Simulation summary

Crystal & Symmetry & System & measured & Functional & Bulk modulus B [GPa] \\
\hline
ZrW2 & Fd-3m & - & - & DFT (PBEsol) & 228 \\
3R-CuGaO$_{2}$ & - & under an applied pressure of 15 GPa & CuGaO2 (delafossite, R-3m) at ambient pressure: bulk modulus 202 GPa (powder) & PET-OMAD-S (machine-learned potential) & 229 \\
YGaN$_{2}$ & P-4m2, no. 115 & - & - & PET-MAD-S 1.6 (machine-learned potential) & 140 \\
SrWS$_{4}$ & I4$_{1}$/a, no. 88 & - & - & DFT (PBEsol) & 38 \\
Ti2ScN & P63/mmc & - & - & PET-OMat-S (machine-learned potential) & 107 \\
ordered Li$_{2}$Te$_{0.75}$S$_{0.25}$ & Pm-3m, no. 221 & - & - & PET-OMAD-S (machine-learned potential) & 28 \\
rock-salt TiN & - & - & bulk modulus 282 GPa (powder, radial X-ray diffraction in a diamond-anvil cell at 54.7 degrees) & DFT-LDA & 322 \\
cubic CaF$_{2}$ & - & - & bulk modulus 86 GPa (from measured single-crystal elastic constants) & DFT (PBEsol) & 88 \\
Ag2BrCl & P4/mmm & - & - & DFT (PBEsol) & 55 \\
Ga$_{2}$PN & P-4m2, no. 115 & - & - & PET-OMAD-S (machine-learned potential) & 114 \\
SiGe & Pmma & - & - & DFT (PBEsol) & 81 \\
W$_{2}$RhAl$_{5}$ & P4/mmm, no. 123 & - & - & DFT (r2SCAN) & 177 \\
Nb2W2C3 & I4/mmm & - & - & SevenNet-0 (machine-learned potential) & 322 \\
epsilon-Ti2N & P42/mnm & - & - & DFT (PBEsol) & 218 \\
CsCl-type IrGa & - & - & - & DFT (PBEsol) & 245 \\
gamma-CuBr & F-43m, no. 216 & under an applied pressure of 1.5 GPa & CuBr (F-43m) at ambient pressure: bulk modulus 38.7 GPa & DFT (PBEsol) & 63 \\
VTa$_{3}$N$_{4}$ & P-6m2, no. 187 & - & - & DFT (PBEsol) & 354 \\
fluorite-type SrCl$_{2}$ & - & under an applied pressure of 1 GPa & SrCl2 (Fm-3m) at ambient pressure: bulk modulus 34.3 GPa & DFT (PBEsol) & 43 \\
fluorite-type LaH$_{2}$ & - & - & bulk modulus 66.7 GPa (at room temperature, by high-pressure x-ray diffraction) & DFT (r2SCAN) & 64 \\
GaBAs2 & P-4m2 & - & - & DFT (PBEsol) & 96 \\
WZ InP & - & - & InP (F-43m): bulk modulus 71 GPa (from measured elastic constants) & DFT (PBEsol) & 67 \\
RbCl & R-3m, no. 166 & - & RbCl (NaCl structure, Fm-3m): bulk modulus 15.6 GPa (298 K, adiabatic) & PET-OMAD-S (machine-learned potential) & 20 \\
Cu4ICl3 & P-43m & - & - & GFN1-xTB (tight binding) & 57 \\
NaTaN$_{2}$ & R-3m, no. 166 & -0.8% (11-20) biaxial strain & - & DFT (PBEsol) & 152 \\